Simulation summary

- CrSnO₂ in R-3m, sulfur substituting for oxygen (SO), 1/14 substitution: HISS density of states N(E) averaged over approximately EF ± 0.4 eV 0.101 states/eV per atom, spin polarization P close to the Fermi level -2.11 %, net μ_spin per cell 20.85 μ_B, maximum spin magnetic moment on a single atom 2.649 μ_B
- SrLaCu₂Sb₂(11-20) slab in P-3m1, film thickness 8.8 Å: LDA (remark: doubtful: it includes the strain energy of another functional's geometry) surface energy 1.08 J m-2
- Ta3W2Mo2 in P-1, (010) surface, 11.9 Å film: r2SCAN (remark: doubtful: a label or description may not fit the structure that was computed) surface energy 3.46 J m-2
- La₃Mn₂Sb₃O₁₄ in R-3m: r2SCAN volume per atom 13.3 A^3/atom
- In3Al3As4Sb2 in P2, Mg substituting for In (next to 2 As and 2 Sb), 1 in 6: HSE06 (remark: doubtful) substitution energy E_sub 0.28 eV
- UOS in P4/nmm: PBEsol volume per atom 15.4 A^3/atom [experimental value: volume 16.48 Å³/atom (diffraction)]
- ScZr₇ in Immm, neutral zirconium vacancy (VZr) (next to 2 Sc and 9 Zr), supercell of 24 atoms: r2SCAN average outward relaxation of the first-neighbor shell around the defect -0.051 angstrom, maximum host-atom displacement 0.361 angstrom
- Nb₃Se₄ in P6₃/m, rhodium substituting for niobium (RhNb), 1/12 substitution: r2SCAN density of states N(E) averaged over approximately EF ± 0.4 eV 0.404 states/eV per atom
- Mg₃Ir₂Cu(100) slab in Cmmm, film thickness 4.3 Å: r2SCAN surface energy 1.33 J m-2
- K₂CaMgAs₂ in P-4m2, selenium substituting for arsenic (SeAs), 1/8 substitution: r2SCAN+rVV10 substitution energy E_sub -0.18 eV
- BaPt₄Si₄(100) slab in I4/m, film thickness 16.9 Å: HSEsol calculated band gap 0.00 eV
- CaNi₂Cu₄(101) slab in I4/mmm, film thickness 11.3 Å: HSE06 density of states N(E) averaged over approximately EF ± 0.2 eV 0.272 states/eV per atom
- SrCa₃Ir₂Rh₆ in R3m: PBEsol density of states N(E) averaged over approximately EF ± 0.4 eV 1.040 states/eV per atom, enthalpy of mixing ΔH_mix from the R-3m end members Ca₂IrRh₃ and Sr₂IrRh₃ 3.683 meV/atom
- Ti₂Ni, (101) surface slab, ~14 Å slab cut parallel to {310} of the cubic parent structure, with Nb occupying the outermost Ti sites: r2SCAN work function 3.51 eV
- PbCdSnS₃ in P3m1, neutral cadmium-on-lead antisite (CdPb), supercell size: 24 atoms, reference: pure elements: vdW-DF-C09 (remark: doubtful: it includes the strain energy of another functional's geometry) formation enthalpy 0.28 eV
- GaAl₃P₃As(11-20) slab in P3m1, film thickness 7.8 Å: HSE06 ionization potential 6.18 eV
- V₂O₅ in Cc, neutral hydrogen at an interstitial site (Hᵢ), in the vanadium-rich limit, using a cell of 28 atoms: WC (remark: doubtful: it includes the strain energy of another functional's geometry) formation enthalpy -0.77 eV
- Y₂Ru₄BCP₂ in C2/m: LDA (remark: doubtful: it includes the strain energy of another functional's geometry) enthalpy of mixing ΔH_mix from the Cmcm end members YRu₂CP and YRu₂BP -0.827 meV/atom
- Cu₃AuIn₈ in P422: PET-MAD-S 1.6 (machine-learned potential) bulk modulus 64 GPa
- TaSiP(100) slab in P4/nmm, film thickness 5.1 Å: HSE06 calculated band gap 0.00 eV
- YScTaNbO₈ in P2: SCAN directionally averaged hole effective mass (harmonic mean) 1.964 m_0
- ordered Ga₀.₁₂₅Al₀.₈₇₅P in P3m1, neutral phosphorus vacancy (VP) (site 4 of 8), supercell of 64 atoms: vdW-DF-cx (remark: doubtful: the moment doesn't fit the electron count, so bands are partly filled on this k-mesh) net μ_spin per cell 0.556 μ_B, maximum spin magnetic moment on a single atom 0.107 μ_B
- SrAgBi in Pnma, (010) surface, 9.9 Å film: r2SCAN conduction band minimum below the vacuum level 3.42 eV
- Ca3Ag6Sn4Si2 in C2/m: vdW-DF (remark: doubtful: it includes the strain energy of another functional's geometry) enthalpy of mixing ΔH_mix from the I4/mmm end members CaAg₂Si₂ and CaAg₂Sn₂ 19.55 meV/atom